PBEsol predicts that the (001) surface plane of AgFeAs (silver iron arsenide) (P4/nmm, No. 129) (12.0 Å thick film) (remark: doubtful) has a mean nearest-neighbor separation of 2.446 Å, a slab thickness d between the centres of the outermost atoms of 9.866 Å and a shortest interatomic distance d_min of 2.330 Å.
PBE predicts that the (11-20) surface of In2AlAs3 (P3m1) (8.4 Å film) (remark: doubtful: it includes the strain energy of another functional's geometry) has a specific surface energy of 0.46 J m⁻².
GFN1-xTB (tight binding) predicts that rock-salt SiC (Fm-3m) has a computed Eg of 3.29 eV. In the lab, SiC (6H, P63mc) shows a band gap of 2.86 eV (298 K, indirect).
PBE+SOC gives a two-dimensional (2D) nanosheet of YCBr a density of electronic states g(E) within roughly 0.4 eV on either side of the Fermi level of 0.257 states/eV per atom.
PET-MAD-S 1.6 (machine-learned potential) gives an epsilon-TaN(10-10) slab (P-62m, No. 189) (12.0 Å thick film) a specific surface energy of 2.85 J m⁻².
PBE gives the (001) surface of gamma-TiCu (P4/nmm) (5.9 Å film) a mean nearest-neighbor separation of 2.594 Å, a slab thickness d between the centres of the outermost atoms of 4.130 Å and a shortest interatomic distance d_min of 2.562 Å.
HSEsol predicts that KNaMg2As2 (potassium sodium magnesium arsenide) (P4mm, No. 99) has a computed largest gap near EF of 1.651 eV and a computed E_gap (HOMO-LUMO) of 1.651 eV.
PBEsol gives Ta substituting for Hf (site 1 of 2) in Hf2MoSiC4 (P3m1, No. 156) (1 of 8 replaced) a unit-cell parameter a of 3.364 Å, a cell parameter along the c axis of 10.93 Å, an average distance from the dopant site to its 4 nearest neighbors of 2.047 Å and a lattice volume change on a per-atom basis of -0.851 %.
PBEsol predicts that a neutral Ge-site vacancy (site 4 of 5) in SiGe5N8 (Pm, No. 6) (28-atom supercell, referenced to the pure elements) has an energy of formation of 9.40 eV.
PBE gives zinc-blende AlAs (F-43m) a cell volume per atom of 23.5 Å3/atom. As measured, AlAs (F-43m) has a volume of 22.67 Å³/atom (diffraction).
PBE+D3 gives a neutral Te-on-Ga antisite (site 4 of 4) in Ga4TeSeS2 (P3m1) (32-atom cell) (remark: doubtful: the moment doesn't fit the electron count, so bands are partly filled on this k-mesh) a total spin moment ms of the cell of 0.557 Bohr magnetons and a highest spin magnetic moment among all atomic sites of 0.105 Bohr magnetons.
SevenNet-0 (machine-learned potential) predicts that wolframite-type InVO4 has a cell volume per atom of 11.6 Å3/atom. In the lab, InVO4 (Cmcm) shows a volume of 13.53 Å³/atom (diffraction).
PBEsol gives SnSi2Ge3 (Cmc2_1, No. 36) a cell volume per atom of 23.3 Å3/atom.
HSE06 predicts that a neutral Ga-site vacancy (site 1 of 2) in GaAlN2 (gallium aluminum nitride) (P3m1, No. 156) (32 atoms/cell) (remark: doubtful) has a computed largest gap near EF of 1.111 eV.
MACE-MPA-0 (machine-learned potential) gives PtAu (P-6m2) a heat of formation of 0.06 eV/atom.
PBEsol predicts that MoO3 (Pm-3m) has a VRH Poisson's ratio of 0.278, a polycrystalline P-wave velocity of 9.332 km s⁻¹, a polycrystalline shear wave velocity of 5.178 km s⁻¹ and a θD from elastic constants of 719.5 K. In the lab, MoO3 (Pnma) shows a Debye temperature of 340 K (calorimetric, specific heat).
LDA gives TiNbAl6 intermetallic (Cmmm, No. 65) a heat of formation of -0.43 eV/atom.
LDA predicts that a two-dimensional (2D) nanosheet of ZrSnSe4 (zirconium tin selenide) (P2/m, No. 10) (layer number N = 1) has an energy of cleavage of 0.26 J m⁻².
MACE-MPA-0 (machine-learned potential) gives neutral H at an interstitial site in Mo (32-atom supercell, referenced to the pure elements) an energy of formation of 0.49 eV.
PBE0@PBE gives a CaSO4(110) slab (F-43m, No. 216) (9.0 Å thick film) a VBM depth below vacuum of 8.38 eV.
PBE+rVV10L predicts that the (110) surface of Pb3SeTe2 (I4/mmm) (6.3 Å film) has a VBM depth below vacuum of 4.35 eV.
MEAM (force field) predicts that FePd intermetallic (R-3m, No. 166) has a G_VRH of 47.56 GPa, an isotropic Young's modulus in the Voigt–Reuss–Hill (VRH) scheme of 130.5 GPa, a stiffness matrix element C11 of 292.7 GPa, a stiffness matrix element C12 of 161.7 GPa, a stiffness matrix element C13 of 114.6 GPa and a stiffness matrix element C33 of 203.1 GPa.
PW91 predicts that SiAl2 (P-3m1, No. 164) has a computed Eg of 0.00 eV.
PBEsol predicts that Fe2C (Pnnm) has a unit-cell parameter a of 4.246 Å, a lattice constant b of 4.608 Å, a cell parameter along the c axis of 2.793 Å, a ρ_calc of 7.519 g cm⁻³, a mean nearest-neighbor separation of 1.896 Å and a shortest interatomic distance d_min of 1.896 Å. In experiments on Fe2C (Pnnm), a = 4.318 Å (nanostructure, quoted experiment, on the paper's own axes). In experiments on Fe2C (phase not stated), the density is 7.185 g/cm³ (X-ray).
r²SCAN+D4 gives CdHgSeTe (P3m1, No. 156) a computed E_gap (HOMO-LUMO) of 0.067 eV.
PBE+D3(BJ) predicts that the (100) surface of NaBiSSe (Pmn21) (8.4 Å film) has a VBM depth below vacuum of 4.51 eV.
vdW-DF-cx gives a sheet of NbSSe (P-3m1) (1 layer) (remark: doubtful) a WF of 5.95 eV.
vdW-DF-cx gives the (010) surface plane of Ta2O5 (tantalum oxide) (Cmmm, No. 65) (19.7 Å thick film) a VBM depth below vacuum of 5.53 eV.
PET-OMAD-S (machine-learned potential) gives Mg6As3Bi (R-3m, No. 166) a cell volume per atom of 24.9 Å3/atom.
PBEsol gives the (11-20) surface plane of ZrWC2 (zirconium tungsten carbide) (P-6m2, No. 187) (4.6 Å thick film) a specific surface energy of 2.79 J m⁻².
vdW-DF2 predicts that a two-dimensional (2D) nanosheet of BiSbSeTe2 has a VBM depth below vacuum of 5.32 eV.
RPBE gives the (010) surface plane of ZrTiSi2 (zirconium titanium silicide) (Pmc2_1, No. 26) (10.4 Å thick film) (remark: doubtful: it includes the strain energy of another functional's geometry) a specific surface energy of 2.19 J m⁻².